Q: What does HSE06 give for H8PNF2 (space group F-43m, no. 216)?
A: The calculated band gap is 7.65 eV.

Q: What does CHGNet 0.3.0 (machine-learned potential) give for BaCu3O4 (space group Cmmm, no. 65) (+3% axial strain in the [001] direction)?
A: The volume is 15.6 Å³/atom.
In experiments on unstrained BaCu3O4 (Cmmm), the volume is 14.80 Å³/atom (diffraction).

Task: estimate the r²SCAN result for SrMg2As2 (space group I4/mmm, no. 139).
Answer: hole mass (harmonic mean over directions) 0.435 m_e and median energy of the optical transitions 4.097 eV

Task: estimate the v2-sregTM result for HfZrS2Te2 (space group Cm) (+2% biaxial strain in the (100) plane, other dimensions held).
Answer: calculated smallest direct gap 0.539 eV

Task: estimate the r²SCAN result for TaNiCuAl (space group F-43m) (remark: without LO-TO splitting).
Answer: highest zone-center phonon 292 cm-1

Q: What does MACE-MPA-0 (machine-learned potential) give for CaMnRhP2 (space group I-4m2) (-1% uniaxial strain along [100]) (remark: without LO-TO splitting)?
A: The highest zone-center phonon is 325 cm-1.

Q: What does HSE06 give for CoAuIn3 (space group P3m1, no. 156) (P = 6 GPa)?
A: The density of states within about 0.2 eV of the Fermi level is 0.247 states/eV per atom.

Task: estimate the LDA result for Ti2Nb3 (space group R-3m, no. 166) (lattice fixed to that of Ti2W3).
Answer: calculated band gap 0.00 eV

Task: estimate the HSE06 result for Ag3PSe4 (space group P-43m) (remark: doubtful: it includes the strain energy of another functional's geometry).
Answer: formation energy -0.15 eV/atom

Task: estimate the WC result for NaAgFeBr4 (space group P2/m, no. 10).
Answer: density of states within about 0.4 eV of the Fermi level 0.447 states/eV per atom, spin polarisation near the Fermi level -99.97 % and largest spin moment on one atom 3.383 μB

Q: What does HSE06 give for NaGeH (space group P2_1/m, no. 11)?
A: The formation energy is -0.12 eV/atom.

Task: estimate the PBEsol result for InCu3O2 (space group R-3m) (at 5 GPa) (remark: doubtful).
Answer: lattice constant c 9.661 Å, shortest distance from O to its first shell of neighbours 1.826 Å and longest distance from O to its first shell of neighbours 1.826 Å

Task: estimate the PBEsol result for CoNiZn2 (space group P4/mmm, no. 123).
Answer: resistivity at 300 K 5.6 μΩ cm

Task: estimate the PET-OMat-S (machine-learned potential) result for Nb3VAu3 (space group P-6m2, no. 187) (remark: not the ground state).
Answer: shear modulus (Hill average) 31.16 GPa, Young's modulus (Hill average) 87.78 GPa, highest zone-centre vibration of the computed cell 281.1 cm⁻¹ and Poisson's ratio (Hill average) 0.409

Task: estimate the optB88-vdW result for W3MoRu2 (space group Cmmm) (remark: doubtful: it includes the strain energy of another functional's geometry).
Answer: formation energy 0.17 eV/atom

Q: What does optB88-vdW give for Cs4OBrI (space group I4mm, no. 107)?
A: The calculated band gap is 0.57 eV.